Calculated properties

Within DFT-r2SCAN, Mn2FeAs (F-43m) (uniaxial strain ∥ [111]: +1%) (remark: doubtful) is found to have a net magnetic moment μ of 0.75 μ_B/atom.
Within DFT-HSE06, Ag2AlGaS4 (I-42m) is found to have a formation energy per atom of -0.73 eV/atom.
C3H5N9 (P-1) (at 3 gigapascals) was studied in r2SCAN+D3(BJ), where its mean atomic volume equals 8.4 Å3/atom. Experimentally, C3H5N9 (P-1) at ambient pressure has a volume of 9.92 Å³/atom (150 K, diffraction).
Within PET-OMat-S (machine-learned potential), TiTa2Mo (Immm) is found to have a mean atomic volume of 17.3 Å3/atom.
Fe5Pt6Mn (Cmmm) was studied in PBEsol+DMFT, where its computed energy gap equals 0.00 eV.
1T-Gd2CCl2 was studied in r2SCAN+D3(BJ), where its largest atomic spin magnetic moment equals 6.785 Bohr magnetons.
PbSn2S3 (P-3m1) was studied in DFT (LDA), where its formation energy per atom equals -0.55 eV/atom.
Sc2LiCu2 (I4/mmm) was studied in MACE-MPA-0 (machine-learned potential), where its c44 equals 35.99 GPa, its Poisson's ratio from the Hill-averaged bulk and shear moduli equals 0.265, its polycrystalline longitudinal sound velocity equals 4.784 km s⁻¹, its polycrystalline transverse sound velocity equals 2.706 km s⁻¹ and its elastic-constant Debye temperature TD equals 343.4 K.
trigonal BaSi2 (uniaxial strain ∥ [11-20]: +1.6%) was studied in SevenNet-l3i5 (machine-learned potential), where its mean atomic volume equals 26.0 Å3/atom. When unstrained BaSi2 (P-3m1) is measured, the volume is 25.20 Å³/atom (diffraction).
Zn7S3Se4 (Imm2) (+0.5% biaxial strain in the (001) plane) was studied in DFT-r2SCAN, where its hole eff. mass (directional harmonic avg.) equals 0.372 m_0, its total energy per atom referenced to zero strain equals 0.257 meV per atom and its average in-plane stress (σxx + σyy)/2 (tensile > 0) equals 0.435 GPa.
hcp Si (P63/mmc) was studied in r2SCAN+rVV10, where its D(E) averaged from about 0.4 eV below to about 0.4 eV above EF equals 0.368 states/eV per atom and its E − E(Pm-3m) equals 216.0 meV per atom.
Within DFT-r2SCAN, La4Ni3PtO10 (P-1) ((001) plane strained biaxially by -3%) is found to have a net magnetic moment μ of 0.22 μ_B/atom.
Within PET-OMat-S (machine-learned potential), Pb3Zn3S2Te4 (P4mm) (remark: without LO-TO splitting) is found to have a highest optical phonon frequency at Γ of 251 cm⁻¹.
Within rev-vdW-DF2, Nb2SnTe6 (C2/m) is found to have a computed energy gap of 0.00 eV.
Within DFT (LDA), 3R-NbS2 (at 1 gigapascals) is found to have a computed energy gap of 0.00 eV. In experiments on NbS2 (phase not stated) at ambient pressure, the band gap is 0 eV (a metal, no gap).
Within PET-OMat-S (machine-learned potential), HfFePtSi2 (I-4m2) (on the lattice of HfFeNiSi2) is found to have an incompressibility of 279 GPa.
Within r2SCAN+D3(BJ), Hf6SnBi2 (P-62m) (+3% uniaxial strain along [0001], other dimensions held) is found to have a computed energy gap of 0.00 eV.
Within DFT-HSE06, SrMnNiAs2 (I-4m2) (remark: doubtful: it includes the strain energy of another functional's geometry) is found to have a formation energy per atom of -0.70 eV/atom.
Within r2SCAN+rVV10, Ti2Au2AlGa (P-4m2) is found to have a computed energy gap of 0.80 eV.
Within WC, HfMnGaC (P-6m2) is found to have a D(E) averaged from about 0.2 eV below to about 0.2 eV above EF of 0.594 states/eV per atom, a spin polarisation of the electronic states near the Fermi level of -22.10 %, a largest atomic spin magnetic moment of 1.281 Bohr magnetons, a magnetocrystalline anisotropy K per atom (K > 0 for an easy axis) of -0.122 meV per atom, a Ku of -1.487 MJ/m³ and an orbital magnetic moment μL of the most magnetic species of 0.015 Bohr magnetons.
Within r2SCAN+rVV10, ScHSSe (Cmc21) ((010) plane strained biaxially by +1%) is found to have a computed energy gap of 1.35 eV.
Within OFR2, Ge4STe3 (R3m) ((0001) plane strained biaxially by +0.5%) is found to have a total energy per atom referenced to zero strain of 0.125 meV per atom and an average in-plane stress (σxx + σyy)/2 (tensile > 0) of 0.304 GPa.
SiAsS3 (C2/m) was studied in TPSS, where its strong-absorption edge at α = 10 × 10⁴ cm⁻¹ equals 2.347 eV, its optical reflectivity at a wavelength of 589 nm equals 34.12 %, its real part of the complex refractive index at 589 nm equals 3.807, its k at 589 nm equals 0.094, its real part of the complex refractive index at 193 nm equals 1.624 and its k at 193 nm equals 1.777.
Within HISS, SrMg2Hg2 (I4/mmm) (+1.6% biaxial strain in the (100) plane) is found to have a mean atomic volume of 27.5 Å3/atom.